{"compound": "In6Te3Se2S", "space_group": "Cm", "method": "PBEsol+D3(BJ)", "remark": "doubtful: it includes the strain energy of another functional's geometry", "energy relative to the composition-weighted average of In6Se5S and In6Te5S in their Cm forms [meV per atom]": 11.29}
{"compound": "B2 CoFe", "system": "(110) facet, 11.9 Å thick layer", "method": "DFT-PBE", "remark": "doubtful: it includes the strain energy of another functional's geometry", "surface energy [J m⁻²]": 2.25}
{"compound": "HfZrTiGeO8", "space_group": "P222, orthorhombic", "method": "DFT-PBEsol", "volume per atom [Å³/atom]": 10.3}
{"compound": "SnGe2Sb2Te6", "space_group": "Cm, monoclinic", "method": "DFT (r2SCAN)", "D(E) averaged from about 0.4 eV below to about 0.4 eV above E_F [states/eV per atom]": 0.166}
{"compound": "wurtzite CuCl", "space_group": "P63mc", "method": "RPBE", "volume per atom [Å³/atom]": 21.9, "expt.": "volume = 21.25 Å³/atom (diffraction)"}
{"compound": "cupric oxide", "space_group": "P4_2/mmc, tetragonal", "system": "N_{O}, substituted fraction x = 1/16", "method": "PBEsol+D3(BJ)", "D(E) averaged from about 0.4 eV below to about 0.4 eV above E_F [states/eV per atom]": 0.519}
{"compound": "periclase (magnesium oxide)", "method": "PBE0@PBE", "theoretical VBM–CBM gap [eV]": 6.92, "expt.": "band gap = 7.67 eV (rocksalt, direct)"}
{"compound": "WMoSTe3", "space_group": "P3m1, trigonal", "system": "Nb_{Mo}, substituted fraction x = 1/4", "method": "DFT-PBE", "remark": "doubtful: it includes the strain energy of another functional's geometry", "energy of substitution [eV]": -1.04}
{"compound": "bulk Janus 3R-MoSSe", "method": "DFT (LDA)", "theoretical VBM–CBM gap [eV]": 0.61, "expt.": "MoSSe (P3m1): optical gap = 1.68 eV (film, 1 layer, photoluminescence)"}
{"compound": "HfZrN2", "space_group": "P-6m2", "method": "DFT-PBE", "lattice constant a [angstrom]": 3.171, "cell length c [angstrom]": 5.469}
{"compound": "PtBi2", "space_group": "P31m", "system": "(10-10) surface, 17.3 Å film", "method": "r2SCAN+SOC", "remark": "doubtful: it includes the strain energy of another functional's geometry", "surface energy [J m⁻²]": 0.68}
{"compound": "NaAg3Ge2S6", "space_group": "P1, triclinic", "method": "MACE-MPA-0 (machine-learned potential)", "bulk modulus [GPa]": 41}
{"compound": "CdHgSeTe", "space_group": "R3m, rhombohedral", "system": "(11-20) facet, 6.7 Å thick layer", "method": "HSE06+D3(BJ)", "theoretical VBM–CBM gap [eV]": 1.69}
{"compound": "SnSi4C3Ge2", "space_group": "Cm, monoclinic", "system": "Ge_{Si}⁰ (site 2 of 4), 30-atom cell, μ_i = μ_i(pure element)", "method": "DFT (LDA)", "formation energy E_f [eV]": 0.25}
{"compound": "ScInN2", "space_group": "R-3m, rhombohedral", "method": "optB86b-vdW", "remark": "doubtful: it includes the strain energy of another functional's geometry", "heat of formation [eV/atom]": -0.98}
{"compound": "lanthanum nickel borocarbide", "space_group": "I4/mmm, tetragonal", "system": "V_{La}⁰, supercell size: 30 atoms", "method": "DFT-PBEsol", "D(E) averaged from about 0.4 eV below to about 0.4 eV above E_F [states/eV per atom]": 0.318}
{"compound": "Al8Te4SeS3", "system": "nanosheet", "method": "DFT (LDA)", "average electron effective mass [m_e]": 0.42}
{"compound": "NiAs-type nickel(II) sulfide", "system": "(10-10) facet, 9.0 Å thick layer", "method": "DFT (r2SCAN)", "D(E) averaged from about 0.2 eV below to about 0.2 eV above E_F [states/eV per atom]": 0.703}
{"compound": "Hf3VN4", "space_group": "Cmmm", "method": "DFT (r2SCAN)", "D(E) averaged from about 0.4 eV below to about 0.4 eV above E_F [states/eV per atom]": 0.229, "DOS spin polarization near E_F [%]": -13.69, "maximum local spin moment [μ_B]": 1.700}
{"compound": "BaSr3Si8", "space_group": "R32, rhombohedral", "method": "PET-MAD-S 1.6 (machine-learned potential)", "heat of formation [eV/atom]": -0.42}
{"compound": "GeHfSiO6", "space_group": "P2", "method": "DFT-PBEsol", "remark": "doubtful", "hole effective mass m_h* harmonically averaged over directions [m_e]": 2.598}
{"compound": "In3GaPAs3", "space_group": "Pmm2, orthorhombic", "system": "Ga_{In}⁰ (next to 3 As and 1 P), 32-atom cell, μ_i = μ_i(pure element)", "method": "vdW-DF-cx", "remark": "doubtful: it includes the strain energy of another functional's geometry", "formation energy E_f [eV]": -0.37}
{"compound": "cotunnite-type thorium disulfide", "system": "(001) facet, 12.8 Å thick layer", "method": "rSCAN", "remark": "doubtful: it includes the strain energy of another functional's geometry", "surface energy [J m⁻²]": 0.66}
{"compound": "In2Ga2STe3", "space_group": "P3m1", "method": "MS2", "remark": "doubtful: it includes the strain energy of another functional's geometry", "heat of formation [eV/atom]": -0.38}